Computed values

Crystal; Symmetry; Case; measured; Functional; Result
ZnSiSb2; I-42d; -; -; DFT-LDA; formation energy 0.1 eV/atom
Sr2Cd3O5; Immm; -; -; PET-OMat-S (machine-learned potential); lowest optical phonon at the zone centre (negative if imaginary) -132.4 cm⁻¹
A15 Ti3Ir; -; +3.6% biaxial strain in the (001) plane, other dimensions held; -; DFT (PBEsol); "density of states within about 0.2 eV of the Fermi level 1.403 states/eV per atom; energy relative to the unstrained cell 42.01 meV/atom; mean in-plane stress, positive in tension 11.31 GPa"
TiAu4; I4/m; -; -; WC; density of states within about 0.2 eV of the Fermi level 0.699 states/eV per atom
MoBr6; R-3; at 8 GPa; -; r²SCAN+rVV10; volume 23 Å³/atom
Ba2BeN2; I4/mmm; -; -; DFT-LDA; calculated band gap 0.7 eV
ordered Zn0.25Cd0.75Te; P-43m; -; -; PET-OMat-S+D3(BJ) (machine-learned potential); energy of mixing from CdTe and ZnTe in the F-43m structure 5.206 meV/atom
β-GaSe; P63/mmc; at 0.5 GPa; GaSe (P63/mmc) at ambient pressure: smallest direct gap = 1.97 eV (powder, diffuse reflectance); evGW@r²SCAN; calculated smallest direct gap 2.460 eV
InGaSSe; P3m1; -0.75% biaxial strain in the (0001) plane; -; rev-vdW-DF2; volume 25 Å³/atom
Tl2Ga2AlSb5; R3m; -; -; AM05; density of states within about 0.2 eV of the Fermi level 0.070 states/eV per atom
C6N4; P2_1/c; at 2 GPa; -; rVV10; volume 13 Å³/atom
HgSO4; Pmn21; -; volume = 12.59 Å³/atom (diffraction); PET-MAD-S 1.6+D3(BJ) (machine-learned potential); volume 13 Å³/atom
Mg2CdHgZnSe5; Cm; -; -; r2SCAN meta-GGA; electron effective mass 0.15 m_e
CsAuF6; R-3m; -0.5% biaxial strain in the (0001) plane; -; r²SCAN+SOC; volume 18 Å³/atom
Cu2CdSnSSe3; Cm; +2% uniaxial strain along [010]; -; HSE06 hybrid DFT; calculated band gap 0.8 eV
LiMn3S4F2; P-3m1; -1% uniaxial strain along [11-20]; -; r²SCAN+rVV10; "density of states within about 0.2 eV of the Fermi level 0.261 states/eV per atom; spin polarisation near the Fermi level 91.24 %; largest spin moment on one atom 4.155 μB; energy relative to the unstrained cell 0.409 meV/atom; uniaxial stress, positive in tension -0.886 GPa"